With PBE0, we obtain for α-V2O5 (Pmmn) (using the r2SCAN-rVV10 relaxed structure) a calculated band gap of 4.02 eV. Experiment gives V2O5 (Pmmn) a band gap of 2.3 eV. Calculations on Sr2SnS3F2 (Pnma) (on the r2SCAN structure) with r2SCAN0 yield a calculated band gap of 4.16 eV. As measured, Sr2SnS3F2 (orthorhombic) has a band gap of 3.06 eV. Calculations on In2BP3O12 (P63/m) (on the r2SCAN structure) with r2SCAN0 yield a calculated band gap of 7.24 eV. Calculations on Mn3Ta2O8 (I4_1/a) (geometry optimized at the r²SCAN+U level) with HSE06 yield a calculated band gap of 3.82 eV. Calculations on CaGa2O4 (Pna21) with r2SCAN+D3 yield a calculated band gap of 3.81 eV. With GLLB-SC, we obtain for δ-NaAsSe2 (using the r2SCAN-rVV10 relaxed structure) a calculated band gap of 1.90 eV. When NaAsSe2 (gamma, monoclinic Pc) is measured, the band gap is 1.87 eV (powder, 300 K, diffuse reflectance). Calculations on cubic perovskite BaTiO3 with PBE0 yield a calculated band gap of 4.00 eV. Experimentally, it has a band gap of 3.41 eV (thermal gap from high-temperature equilibrium conductivity (above 600 C), conductivity minimum vs PO2). With vdW-DF3-opt2, we obtain for pyrochlore La2Zr2O7 a calculated band gap of 3.93 eV. With r2SCANh, we obtain for Pb5Ge3O11 (P3) a calculated band gap of 3.51 eV. In experiments on it, the band gap is 3.2 eV (single crystal, approximate). Calculations on LiH (Fm-3m) with r2SCANh yield a calculated band gap of 4.21 eV. With r2SCANh, we obtain for cubic Sc2O3 a calculated band gap of 5.40 eV. In experiments on it, the band gap is 6.3 eV (bixbyite). Calculations on bixbyite-type Tl2O3 with HSE06+D3 yield a calculated band gap of 0.38 eV. As measured, Tl2O3 (Ia-3) has a band gap of 1.4 eV (degenerate n-type). Calculations on P2Se5 (P2_1/c) (using the r2SCAN-rVV10 relaxed structure) with G0W0 from r2SCAN, plus r2SCAN's shift by spin-orbit coupling yield a calculated band gap of 2.33 eV. Calculations on cubic perovskite KMnF3 with r2SCANh yield a calculated band gap of 4.55 eV. Calculations on SbTeI (C2/m) (using the r2SCAN-rVV10 relaxed structure) with HSE06 yield a calculated band gap of 1.19 eV. Experiment gives SbTeI (phase not stated) an optical gap of 1.28 eV (in the basal plane, E perpendicular to c). With vdW-DF-cx, we obtain for Na2Ti3O7 (P2_1/m) a calculated band gap of 3.14 eV. In the lab, it shows an optical gap of 3.7 eV (pristine, undoped, UV-vis diffuse reflectance).